DFT results

compound & space group & case & theory & remark & result & lab value \\
\hline
Ge2 Mn2 Se3 Te1 & Pm, No. 6 & -1.6% axial strain in the [100] direction & rev-vdW-DF2 & - & density of states N(E) averaged over approximately E$_F$ ± 0.2 eV 0.288 states/eV per atom; spin polarisation in the vicinity of the Fermi level -16.57 %; maximum local spin moment 4.254 μ_B; strain energy per atom 1.117 meV/atom; uniaxial stress (tension positive) -1.010 GPa & - \\
hexagonal trilithium antimonide & P6$_3$/mmc, No. 194 & constrained to the Li$_3$Bi lattice & GW (G0W0@PBE) & - & theoretical E$_g$ (direct) 2.442 eV & Li3Sb (Fm-3m): smallest direct gap 3.1 eV (film, optical) \\
La5YO9 & Cm & -2.4% biaxial strain in the (010) plane & GGA-PBEsol & - & longest O–X distance (X = first-shell neighbor) 3.145 angstrom; out-of-plane strain normal to (010) 2.469 % & - \\
O5 Sr2 Te1 Ti2 & I422, No. 97 & at p = 2 GPa & GGA-PBEsol & - & V/N 14.6 A^3/atom & - \\
Ge1 O4 Pb1 Rb2 & C2, No. 5 & - & PBE0@PBE & - & theoretical E$_g$ (direct) 4.687 eV & - \\
hafnium nitride bromide (HfNBr) & Pmmn, No. 59 & at p = 8 GPa & optB88-vdW & - & V/N 18.5 A^3/atom & HfNBr (Pmmn) at ambient pressure: volume 21.12 Å³/atom (diffraction) \\
Ge1 N4 Si2 & Pm, No. 6 & (100)-plane biaxial strain: +1% & RPBE & - & hole effective mass (harmonic mean over directions) 1.166 m0 & - \\
Mg2CdSnO4 & Pm & - & r2SCAN meta-GGA & doubtful & hole effective mass (harmonic mean over directions) 0.560 m0 & - \\
SnO2 & P42/nmc & on the lattice of ZrO2 & PET-OMAD-S (machine-learned potential) & - & c$_{11}$ 289.3 GPa; c$_{12}$ 253.2 GPa; c$_{13}$ 88.33 GPa; c$_{33}$ 290.0 GPa; c$_{44}$ -6.86 GPa & - \\
Mo1 O9 W2 & Cmmm, No. 65 & +1.12% shear deformation between [001] and [100] & GGA-PBEsol & doubtful: the gap is so narrow that the bands may be inverted & hole effective mass (harmonic mean over directions) 1.862 m0 & - \\
titania (TiO$_2$) & Fd-3m, No. 227 & (001)-plane biaxial strain: +0.75% & DFT-LDA & - & strain energy per atom 0.489 meV/atom; mean in-plane normal stress in the tension-positive convention 0.469 GPa & - \\
TiPtSiP & P4/nmm & on the lattice of ZrPtSiP & GGA-PBE & - & density of states N(E) averaged over approximately E$_F$ ± 0.2 eV 0.517 states/eV per atom & - \\
Co4 Fe7 Ni3 & P4/mmm, No. 123 & at p = 16 GPa & GGA-PBEsol & - & volumetric change -6.312 % & - \\
Lu1 Si2 V4 & P4$_2$/mnm, No. 136 & - & GGA-PBE & - & magnetic moment 0.00 μ_B/atom & - \\
I2 In1 Tl1 & P4/mmm, No. 123 & - & HSE06 hybrid DFT & - & theoretical band gap 1.40 eV & - \\
Ge1 O3 Zr1 & Pm-3m, No. 221 & - & GGA-PBE & - & V/N 14.2 A^3/atom & - \\
Ag1 Au2 Cu1 Na12 O8 & Amm2, No. 38 & -3% biaxial (001) strain at constant perpendicular cell length & PBE+D3(BJ) & - & theoretical band gap 1.60 eV & - \\
Cd1 O4 Zn3 & Cm, No. 8 & (001)-plane biaxial strain: +3.6% & PBEsol+D3 & - & strain energy per atom 11.56 meV/atom; mean in-plane normal stress in the tension-positive convention 3.987 GPa & - \\
Bi3 O14 V5 & Cm, No. 8 & - & PBE+U & - & magnetic moment 0.09 μ_B/atom & - \\
Ag1 Au1 In1 Pd1 & F-43m, No. 216 & (111)-plane biaxial strain: +0.75% & MACE-MPA-0 (machine-learned potential) & - & V/N 18.2 A^3/atom & - \\
Co2 Mo1 Si2 Ti1 & Pmc2$_1$, No. 26 & at p = 8 GPa & GGA-PBEsol & - & a-axis length 3.557 angstrom; b-axis length 6.810 angstrom; cell length c 5.970 angstrom; ρ$_{calc}$ 7.301 g/cm^3; average nearest-neighbour interatomic distance 2.326 angstrom; smallest first-neighbour distance of molybdenum 2.508 angstrom & - \\
Br2 Cu2 O1 & Pmmm, No. 47 & - & rev-vdW-DF2 & - & magnetic moment 0.21 μ_B/atom & - \\
Al2 O6 Sr1 Ti1 & I-42m, No. 121 & - & r2SCAN meta-GGA & - & theoretical band gap 1.69 eV & - \\
CuPt-ordered GaAlAs$_2$ & - & +1.5% axial strain in the [1-100] direction & PBE+D3(BJ) & - & V/N 23.0 A^3/atom & - \\